Calculated properties

Crystal	Space group	Case	measured	Theory	Remark	Result
orthorhombic Pb$_{7}$C	Amm2	-	-	PBEsol	-	mean atomic volume 31.7 Å³/atom
tetragonal HfVCN	P4/mmm	-	-	RPBE	-	density of electronic states g(E) within roughly 0.2 eV on either side of the Fermi level 0.775 states/eV per atom; avg. Fermi velocity v$_{F}$ 2.978 10⁵ m/s; spin polarisation in the vicinity of the Fermi level 63.72 %
wurtzite InN	P63mc	-	volume 15.39 Å³/atom (diffraction)	SCAN	-	mean atomic volume 15.5 Å³/atom
L10 CoPt	P4/mmm	-	net moment 1.2 μB/atom	SCAN	-	magnetic moment per atom 1.22 μB/atom
tetragonal NiPtFeMn	P4mm	-	-	PBEsol	-	avg. Fermi velocity v$_{F}$ 3.546 10⁵ m/s; maximum spin magnetic moment on a single atom 3.305 μB; G$_{Hill}$ 91.67 GPa; E$_{VRH}$ 238.1 GPa; C$_{11}$ 348.0 GPa; C$_{12}$ 69.67 GPa
rhombohedral Mn$_{2}$OS	R$\bar{3}$m	ferromagnetic order	-	PBE+U	-	theoretical band gap 0.00 eV
tetragonal WSeO$_{6}$	P4/mmm	in the WMoO$_{6}$ lattice	-	PBEsol	-	density of electronic states g(E) within roughly 0.2 eV on either side of the Fermi level 0.537 states/eV per atom
η2-CuAl	C2/m	uniaxial [001] strain of +2.4%	-	r2SCAN	-	density of electronic states g(E) within roughly 0.2 eV on either side of the Fermi level 0.191 states/eV per atom
SnGeSiS6	Cc	-1% biaxial strain in the (001) plane	-	PBE	-	elastic strain energy 0.671 meV/atom; mean biaxial stress (tension positive) -0.323 GPa
monoclinic ordered Ba$_{0.5}$Sr$_{0.5}$Pd$_{2}$Sb$_{2}$	C2/m	-	-	PET-OMAD-S (machine-learned potential)	-	G$_{Hill}$ 22.23 GPa; E$_{VRH}$ 60.48 GPa
cubic terbium mononitride	Fm$\bar{3}$m	uniaxial [111] strain of -1.6%	unstrained TbN (Fm-3m): ordered moment 7 μB (powder, for Tb, neutron diffraction)	PBEsol	-	avg. Fermi velocity v$_{F}$ 0.688 10⁵ m/s; maximum spin magnetic moment on a single atom 6.022 μB
rhombohedral BeCd$_{3}$S$_{3}$Se	R3m	+1.5% shear, axes [1$\bar{1}$00] and [11$\bar{2}$0]	-	PBEsol	-	elastic strain energy 0.429 meV/atom; shear stress component 0.392 GPa
orthorhombic Co$_{2}$MnB$_{2}$O$_{6}$	Pnnm	-	-	PBE+U	-	maximum spin magnetic moment on a single atom 4.620 μB
rhombohedral ordered AlAs$_{0.5}$Sb$_{0.5}$	R3m	-	-	PBEsol	-	m$_{h}$* (harmonic average over directions) 0.167 m_e
orthorhombic ordered Zr$_{0.5}$Ti$_{0.5}$Si$_{2}$	Amm2	uniaxial [010] strain of +0.5%	-	PBE	-	DOS at E$_{F}$ 0.208 states/eV per atom; elastic strain energy 0.216 meV/atom; uniaxial normal stress (compression negative) 0.987 GPa
hexagonal ScInO$_{3}$	P6$_{3}$/mmc	-	-	PW91	without LO-TO splitting	maximum zone-center phonon frequency (no LO-TO splitting) 627 cm^-1
trigonal SnGeCO	P3m1	-	-	PBEsol	-	enthalpy of formation 0.10 eV per atom
hexagonal In$_{4}$O$_{4}$SeS	P$\bar{6}$m2	-	-	SevenNet-0 (machine-learned potential)	-	enthalpy of formation -1.19 eV per atom
CoSb6Te2	P-62m	-	-	PBE	-	enthalpy of formation 0.17 eV per atom
monoclinic ordered W$_{0.375}$Mo$_{0.625}$N	Pm	-	-	r2SCAN	-	lattice parameter a 4.930 angstrom; cell parameter along the b axis 2.839 angstrom; lattice constant c 11.46 angstrom; crystallographic density D$_{x}$ 11.83 g/cm³; average distance from each atom to its closest neighbor 2.153 angstrom; β (conventional cell) 90.00 deg
trigonal Al$_{3}$Pt$_{2}$	P$\bar{3}$m1	-	-	PBEsol	-	lowest ω$_{opt}$(Γ) (< 0 if imaginary) 111.1 cm^-1
MnFePd2	P4/mmm	-	-	WC	not the ground state	density of electronic states g(E) within roughly 0.2 eV on either side of the Fermi level 1.072 states/eV per atom; avg. Fermi velocity v$_{F}$ 3.063 10⁵ m/s; spin polarisation in the vicinity of the Fermi level -67.67 %; maximum spin magnetic moment on a single atom 3.696 μB
NiO	-	sheet, -0.8% uniaxial strain in its plane, at right angles to a shortest lattice vector	-	CHGNet 0.3.0 (machine-learned potential)	-	elastic strain energy 0.204 meV/atom; 2D uniaxial stress σ (positive in tension) -0.477 N/m
GeHf2O6	C2	-	-	AM05	-	electron band mass 0.59 m_e
trigonal Al$_{2}$Mo$_{2}$CN$_{3}$	P3m1	-	-	PBE	-	crystallographic density D$_{x}$ 6.382 g/cm³; average distance from each atom to its closest neighbor 2.121 angstrom; lattice parameter a 2.862 angstrom; lattice constant c 11.00 angstrom; mean Al-site bond distance (CN = 6) 2.109 angstrom
NaCl-type cuprous iodide	-	-	CuI (marshite, F-43m): density 5.63 g/cm³	PBE+D3(BJ)	-	crystallographic density D$_{x}$ 7.039 g/cm³; average distance from each atom to its closest neighbor 2.822 angstrom; lattice parameter a 5.643 angstrom; minimum nearest-neighbour distance for Cu 2.822 angstrom
trigonal ReMoS$_{3}$Se	P3m1	-	-	revPBE	-	density of electronic states g(E) within roughly 0.4 eV on either side of the Fermi level 0.466 states/eV per atom; maximum spin magnetic moment on a single atom 0.001 μB
Ru2N	R-3m	+3.6% shear strain between [0001] and [1-100]	-	rSCAN	-	theoretical band gap 0.00 eV
tetragonal PbSrF$_{4}$	P4/nmm	-	-	PBE+D3(BJ)	-	mean atomic volume 16.6 Å³/atom
Cr3Ru3P2	Pm	-	-	PET-OMat-S (machine-learned potential)	without LO-TO splitting	maximum zone-center phonon frequency (no LO-TO splitting) 426 cm^-1
Hf3ZrS3Se5	P3m1	-	-	MACE-MPA-0+D3(BJ) (machine-learned potential)	-	enthalpy of formation -1.50 eV per atom
monoclinic Rb$_{2}$GeS$_{3}$	C2/m	+0.5% (100) biaxial strain	unstrained Rb2GeS3 (C2/m): volume 30.40 Å³/atom (296 K, diffraction)	PBE	-	mean atomic volume 32.5 Å³/atom